TaNb$_{3}$P$_{4}$ (tantalum niobium phosphide) (Pm, No. 6), uniaxially strained by +1% along [001] by PET-OMAD-S (machine-learned potential) => volume 16.5 Å³/atom
TiWO$_{5}$ (titanium tungsten oxide) (Pmn2$_{1}$, No. 31) by PET-OMat-S (machine-learned potential) => volume 13.6 Å³/atom
TaWNbP$_{3}$ (tantalum tungsten niobium phosphide) (Cm, No. 8) by vdW-DF-cx => density of states within about 0.2 eV of the Fermi level 0.363 states/eV per atom
La$_{4}$HfZr$_{2}$O$_{12}$ (lanthanum hafnium zirconium oxide) (R-3, No. 148), uniaxially strained by +2% along [11-20] by PBE0@PBE => calculated band gap 6.60 eV
Co-Fe compound CoFe (Cmme, No. 67) by DFT (PBE) => volume 11.4 Å³/atom; vs experiment: CoFe (Pm-3m): volume 11.66 Å³/atom (diffraction)
B$_{2}$Al$_{4}$AsPSb$_{4}$ (P3m1, No. 156) by PET-OMAD-S+D3(BJ) (machine-learned potential) => shear modulus (Hill average) 32.49 GPa, Young's modulus (Hill average) 84.91 GPa, elastic constant C11 117.2 GPa, elastic constant C12 47.57 GPa, elastic constant C13 44.21 GPa, elastic constant C33 157.3 GPa
HfVTi2O8 (Cmmm), -1.6% uniaxial strain along [100] by DFT (PBEsol) => lattice constant a 6.433 Å, lattice constant b 6.549 Å, lattice constant c 6.012 Å, density 5.942 g/cm³, mean distance to the nearest neighbour 1.937 Å, shortest distance from O to its first shell of neighbours 1.891 Å
hexagonal diamond (C), -2% (0001) biaxial strain by LCBOP (force field) => energy relative to the unstrained cell 19.47 meV/atom, mean in-plane stress, positive in tension -29.41 GPa